Task: estimate the r2SCAN result for a (100)-oriented PtSbSe surface (space group P2_13) (SbSe-terminated, with 2 Pt beneath).
Answer: vacuum work function 4.9 eV

Task: estimate the r2SCAN result for a (101)-oriented Pd5TlAs surface (space group P4/mmm) (Pd-terminated, with Pd and Pd beneath).
Answer: vacuum work function 4.4 eV

Task: estimate the r2SCAN result for a (10-11)-oriented V3Mo3Sb2 surface (space group R32) (V-terminated, with VMoSb beneath).
Answer: vacuum work function 3.6 eV

Task: estimate the r2SCAN result for the (101) surface of CsV2OS2 (space group P4/mmm) (ending in VO over S).
Answer: vacuum work function 2.9 eV

Q: What does r2SCAN give for the (11-20) surface of Ti3IrPtIn3 (space group P-6) (ending in 2 In over In)?
A: The vacuum work function is 4.3 eV.

Task: estimate the r2SCAN result for a (110)-oriented La2MgNi2 surface (space group P4/mbm) (terminated by 2 Mg, with La beneath).
Answer: vacuum work function 3.2 eV

Task: estimate the r2SCAN result for a (101)-oriented surface of Mo5SiB2 (molybdenum borosilicide) (space group I4/mcm) (terminated by half a layer of Si, with Mo beneath).
Answer: vacuum work function 4.3 eV

Q: What does r2SCAN give for the (110) surface of W (space group Pm-3n) (ending in half a plane of W over W)?
A: The vacuum work function is 4.6 eV.
When W (bcc, Im-3m) is measured, the work function is 5.25 eV ((110) face, thermionic emission).